DFT results

Within r2SCAN, Sc5O2 [R-3m] (remark: the magnetic order is undecided) is found to have a maximum local moment m_max of 0.40 Bohr magnetons, a saturation magnetisation μ_0M_s of 0.17 T, an absolute spin polarisation at the Fermi level of 17 % and a ferromagnetic stabilization energy relative to the lowest competing magnetic order of 0.0 meV per magnetic atom.
MnFe2Co3 [P4/mmm] was studied in r2SCAN, where its average energy of a set of vacancies equals 2.26 eV.
β-Ga2Se3 was studied in HSE06, where its calculated Eg^dir equals 2.14 eV and its bandgap calculated with spin–orbit coupling (SOC) equals 2.08 eV. Experimentally, it has a band gap of 2.28 eV (optical absorption edge) and a band gap of 1.96 eV (β, 300 K, indirect, electroabsorption).
SrAl2Te4 [I422] was studied in r2SCAN+rVV10, where its shear modulus equals 18 GPa and its elastic modulus equals 45 GPa.
Within RPBE, the AlFeCo2(331) surface [Fm-3m] is found to have a WF of 4.27 eV.
The (102) surface of Cu2MgSiTe4 [I-42m] was studied in r2SCAN+rVV10, where its ionization potential (semilocal DFT) equals 5.08 eV and its EA (semi-local DFT) equals 4.06 eV.
A single tantalum impurity atom in ScGe2 [Cmcm] was studied in r2SCAN, where its dilute heat of solution of Ta equals -0.62 eV, its solution energy of Ta at the solubility limit equals 0.25 eV, its Ta-induced volume change per dopant atom equals -8.8 Å³ and its Ta–vacancy binding energy equals 0.09 eV.
Within r2SCAN, La3CdAlS7 [P63] is found to have a cell volume per atom of 23.6 Å³ per atom.